Compound; Space group; System; Theory; Remark; Result; experimental value
Ca2CrGaO5; Ima2; -; PBE+U; -; formation energy -2.81 eV per atom; -
Pb3S2Se; I4/mmm, tetragonal; -; GGA-PBE; -; formation energy -0.55 eV per atom; -
zinc-blende ZnS; -; -; GGA-PBEsol; -; "lattice constant a 5.355 angstrom; ρ 4.215 g/cm3; average nearest-neighbour interatomic distance 2.319 angstrom; shortest Zn–neighbor distance in the first coordination shell 2.319 angstrom; longest Zn–X distance (X = first-shell neighbor) 2.319 angstrom"; a = 5.41 Å (cubic, 300 K), density 4 g/cm³ (sphalerite, 298 K)
TiSiC2; R3m, rhombohedral; -; GGA-PBEsol; -; formation energy -0.09 eV per atom; -
NaS (disodium disulfide); P63/mmc, hexagonal; -; WC; -; volume per atom 27.5 Å3/atom; NaS (R-3m): volume 26.23 Å³/atom (diffraction)
Y2CaSe4; Fd-3m, cubic; -; PET-OMAD-S (machine-learned potential); -; "polycrystalline shear modulus in the Voigt-Reuss-Hill approximation 12.43 GPa; polycrystalline Young's modulus (Hill) 34.39 GPa; c11 55.29 GPa; c12 45.70 GPa; c44 23.04 GPa; Poisson's ratio (Voigt–Reuss–Hill average) 0.383"; -
InGaO3; Cm; +2% uniaxial strain along [010]; SevenNet-0 (machine-learned potential); -; "energy difference ΔE with respect to the unstrained lattice 2.457 meV per atom; applied uniaxial stress (σ > 0 for tension) 3.082 GPa"; -
PbZnTe2; P3m1, trigonal; -; LDA; -; volume per atom 34.3 Å3/atom; -
Hf3NbO8; P-4m2; -; MACE-MPA-0 (machine-learned potential); -; lowest zone-center optical phonon frequency (negative if imaginary) -39.98 cm^-1; -
Ga3SbTe6; -; sheet; HSE; doubtful; EA 4.48 eV; -
HfTi3O8; Cm, monoclinic; -; HSE; -; calculated direct band gap 4.562 eV; -
Sr2ScNbO6; P4/mmm, tetragonal; -; SevenNet-0 (machine-learned potential); -; "c44 58.17 GPa; Poisson's ratio (Voigt–Reuss–Hill average) 0.274; longitudinal sound velocity vl (polycrystalline) 7.100 km s⁻¹; polycrystalline transverse sound velocity 3.959 km s⁻¹; Debye temperature (elastic) 547.4 K"; -